Fe4K3O8 [P-4, #81] by r²SCAN+U → maximum local magnetic moment 3.65 μ_B, spontaneous magnetization 0.05 T, energy of the lowest non-ferromagnetic order relative to the ferromagnetic state -237 meV per magnetic atom
MnHfP [Pnma, #62] by r²SCAN → maximum local magnetic moment 2.35 μ_B, spontaneous magnetization 0.56 T, abs(P(E_F)) 48 %, energy of the lowest non-ferromagnetic order relative to the ferromagnetic state 14 meV per magnetic atom [measured: saturation moment per atom 0.6667 μB (orthorhombic TiNiSi-type, 2 K, magnetometry)]
BeCuCs2F6 [Pc, #7] by r²SCAN (remark: the magnetic order is undecided) → maximum local magnetic moment 0.75 μ_B, spontaneous magnetization 0.06 T, energy of the lowest non-ferromagnetic order relative to the ferromagnetic state 0.0 meV per magnetic atom
Mo3CrNaN5 [R3m, #160] by r²SCAN → maximum local magnetic moment 2.35 μ_B, spontaneous magnetization 0.00 T, abs(P(E_F)) 0.0 %, energy of the lowest non-ferromagnetic order relative to the ferromagnetic state -119 meV per magnetic atom
WVKBr6 [P3, #143] by r²SCAN+U+rVV10 → maximum local magnetic moment 2.52 μ_B, spontaneous magnetization 0.00 T, energy of the lowest non-ferromagnetic order relative to the ferromagnetic state -136 meV per magnetic atom
FeRbF4 [I41/a, #88] by r²SCAN+U → maximum local magnetic moment 3.89 μ_B, spontaneous magnetization 0.00 T, energy of the lowest non-ferromagnetic order relative to the ferromagnetic state -2 meV per magnetic atom
MnNaN2 [I-42d, #122] by r²SCAN → maximum local magnetic moment 1.46 μ_B, spontaneous magnetization 0.00 T, abs(P(E_F)) 0.0 %, energy of the lowest non-ferromagnetic order relative to the ferromagnetic state -20.6 meV per magnetic atom
NiRa2PoO6 [R-3m, #166] by r²SCAN+U → maximum local magnetic moment 1.64 μ_B, spontaneous magnetization 0.00 T, energy of the lowest non-ferromagnetic order relative to the ferromagnetic state -42.2 meV per magnetic atom
CoMnAs [P-62m, #189] by r²SCAN → maximum local magnetic moment 3.67 μ_B, spontaneous magnetization 1.27 T, abs(P(E_F)) 5 %, energy of the lowest non-ferromagnetic order relative to the ferromagnetic state 9.5 meV per magnetic atom
LaNi4Mn3O12 [Im-3] by r²SCAN (remark: the magnetic order is undecided) → maximum local magnetic moment 3.27 μ_B, spontaneous magnetization 0.48 T, abs(P(E_F)) 100 %, energy of the lowest non-ferromagnetic order relative to the ferromagnetic state -2 meV per magnetic atom
rhombohedral Cr2S3 [R-3] by r²SCAN → maximum local magnetic moment 2.65 μ_B, spontaneous magnetization 0.00 T, energy of the lowest non-ferromagnetic order relative to the ferromagnetic state -19 meV per magnetic atom [measured: ordered moment 1.72 μB (β, for Cr, 4.2 K, Cr I site)]
VNiLiO4 [Imma, #74] by PBE+U → maximum local magnetic moment 1.71 μ_B, spontaneous magnetization 0.00 T, energy of the lowest non-ferromagnetic order relative to the ferromagnetic state -2 meV per magnetic atom
Mn2SrO4 [P21/m, #11] by r²SCAN+U → maximum local magnetic moment 3.31 μ_B, spontaneous magnetization 0.00 T, energy of the lowest non-ferromagnetic order relative to the ferromagnetic state -54 meV per magnetic atom
Ba2EuI6 [R-3] by GGA-PBE → maximum local magnetic moment 6.91 μ_B, spontaneous magnetization 0.16 T, energy of the lowest non-ferromagnetic order relative to the ferromagnetic state 0.0 meV per magnetic atom
FeMnCsAs2 [P42/mmc, #131] by r²SCAN → maximum local magnetic moment 3.64 μ_B, spontaneous magnetization 0.00 T, energy of the lowest non-ferromagnetic order relative to the ferromagnetic state -409.7 meV per magnetic atom
FeSr4Se5 [C2/m, #12] by r²SCAN → maximum local magnetic moment 3.18 μ_B, spontaneous magnetization 0.00 T